DFT results

According to r2SCAN, BeZn4Se3Te2 (Imm2, orthorhombic) has a volume of 23.8 Å3/atom. At the PBEsol level, BAl2InSb2As2 (P2, monoclinic) shows a volume of 24.3 Å3/atom. At the r²SCAN+rVV10 level, Au3O4 (P21/c, monoclinic) shows a volume of 13.6 Å3/atom. At the MACE-MPA-0 (machine-learned potential) level, NdIrSi3 (I4mm, tetragonal) shows a volume of 18.0 Å3/atom. As measured, PrMo2Si2C (P4/mmm) has a volume of 16.01 Å³/atom (295 K, diffraction). According to PET-OMat-S (machine-learned potential), PrMo2Si2C (P4/mmm, tetragonal) has a volume of 16.3 Å3/atom. According to r2SCAN, Nb4Ni3PtSi8 (I-42m, tetragonal) has a volume of 14.1 Å3/atom. At the PBEsol level, Ti3Ru4Al (Pmmm, orthorhombic) shows a volume of 13.9 Å3/atom. At the HSE06 level, ZrNbVGe6 (P2) shows a volume of 16.0 Å3/atom. According to PBEsol, Sr4Cd2Bi3Sb (Cm, monoclinic) has a volume of 33.7 Å3/atom. At the MS-B86bl level, MgOsO4 (Cmmm, orthorhombic) shows a volume of 11.2 Å3/atom. According to PET-OMat-S (machine-learned potential), Mg4SnTeSe4 (Cm) has a volume of 30.2 Å3/atom. According to PET-OMat-S (machine-learned potential), GeSi5 (P2/c) has a volume of 20.9 Å3/atom. At the EAM (force field) level, PdAuAgCu (P4mm, tetragonal) (remark: doubtful: it relaxed to a cell whose proportions differ from the given one's by over 8%) shows a volume of 15.1 Å3/atom. According to vdW-DF3-opt2, NaLiPbGeCl6 (R3, rhombohedral) has a volume of 25.3 Å3/atom. At the PBEsol level, Sc2SbS (Pmmn) shows a volume of 21.0 Å3/atom. At the r2SCAN level, Ta2WGe6 (C222, orthorhombic) shows a volume of 15.7 Å3/atom. According to r2SCAN, CoSbP (P21/c, monoclinic) has a volume of 16.2 Å3/atom. At the MACE-MPA-0 (machine-learned potential) level, Hf2TaMoGe2 (Pmc21) shows a volume of 17.6 Å3/atom. According to PBEsol, Cd2SiGeP2As2 (P1, triclinic) has a volume of 22.9 Å3/atom. According to HSE06, alpha-LiN3 has a volume of 11.0 Å3/atom. At the PET-OMat-S (machine-learned potential) level, Rh3Ga (Pmmn) shows a volume of 14.2 Å3/atom. According to PBE0, PbSbO2I (Cmcm, orthorhombic) has a volume of 22.2 Å3/atom. According to r²SCAN+D3(BJ), Y4CS3 (I4/mmm) has a volume of 19.9 Å3/atom. According to MACE-MPA-0 (machine-learned potential), Cs2CdGeSO3 (P1, triclinic) has a volume of 23.6 Å3/atom.